First-principles data

C49 TiSi2 (Cmcm); r2SCAN+rVV10; computed band gap: 0.00 eV [expt.: band gap = 0 eV (C49, metallic, no gap)]
LiRhO2 (Fd-3m); PBE0@PBE; computed band gap: 3.95 eV
Cs$_{2}$F$_{6}$Pd (Fm$\bar{3}$m); HSE06@PBE; computed band gap: 4.51 eV
Ge$_{3}$Si$_{3}$Ta$_{10}$ (Fmm2), +3% strain along [001], no Poisson relaxation; DFT (PBE); computed band gap: 0.00 eV
As$_{2}$S$_{3}$Sb$_{2}$Te$_{3}$ (Cm); PBE+D3(BJ) (remark: doubtful: the gap is so narrow that the bands may be crossed or inverted); computed band gap: 0.08 eV
AlB$_{2}$GaN$_{6}$Sc$_{2}$ (Cm); GLLB-SC; computed band gap: 4.06 eV
O$_{5}$Ta$_{2}$ (Pmmn); DFT (PBEsol); computed band gap: 2.17 eV [expt.: O5Ta2 (phase not stated): band gap = 4.0 eV]
α-CsSO2F (Pnma), -2% biaxial strain in the (001) plane; DFT (PBEsol); computed band gap: 4.56 eV
BiK$_{3}$ (P6$_{3}$/mmc); RPBE; computed band gap: 0.34 eV
cubic diamond (C), biaxially strained by +0.75% in the (111) plane; GW (G0W0@PBE); computed band gap: 5.33 eV [expt.: unstrained C (diamond, Fd-3m): band gap = 5.6 eV (0 K)]
Ba$_{2}$CuS$_{3}$ (P$\bar{6}$); DFT-LDA; computed band gap: 0.00 eV
CaO$_{3}$Ti (P4mm), lattice fixed to that of PbTiO$_{3}$; PBE0; computed band gap: 4.71 eV [expt.: unstrained CaO3Ti (perovskite): band gap = 3.5 eV (approximate value)]
Mo$_{2}$NbTa (C2/m); DFT (PBEsol); computed band gap: 0.00 eV
AsGa$_{5}$InP$_{5}$ (P3m1), uniaxial strain ε = +1% along [0001]; HSE06@PBE; computed band gap: 1.41 eV
CsF$_{6}$RbSn (P3m1), biaxially strained by +2% in the (10$\bar{1}$0) plane; DFT-LDA; computed band gap: 5.11 eV
PdSSe (Pca2$_{1}$), uniaxial strain ε = -3% along [010]; DFT (PBE); computed band gap: 0.00 eV [expt.: unstrained PdSSe (alloy, Pbca): band gap = 0.65 eV]
Br$_{4}$CdSn (P4/nmm); HSE06@PBE; computed band gap: 0.80 eV
C$_{6}$GeSi$_{7}$ (R3m), P = 4 GPa; DFT-LDA; computed band gap: 0.00 eV
BaSrTi2O6 (Pmm2); MS2; computed band gap: 2.25 eV [expt.: Ba0.5Sr0.5TiO3 (alloy, Pm-3m): optical gap = 3.2 eV (film, spin-coated at 8000 rpm on Si, annealed at 850 C, Tauc plot from reflectance)]
Se$_{3}$W (P4/nmm); SCAN; computed band gap: 0.00 eV
Be$_{3}$S$_{4}$Se$_{2}$Zn$_{3}$ (Cm); DFT (PBEsol); computed band gap: 2.71 eV
Al$_{3}$TaTi$_{2}$ (P4/mmm); DFT-LDA; computed band gap: 0.00 eV
InN$_{2}$Y (P$\bar{3}$m1), lattice fixed to that of YScN$_{2}$; HSE06 hybrid DFT; computed band gap: 1.68 eV
Cl$_{6}$LaPr (P$\bar{6}$), biaxially strained by +1.6% in the (0001) plane; r2SCAN meta-GGA; computed band gap: 1.19 eV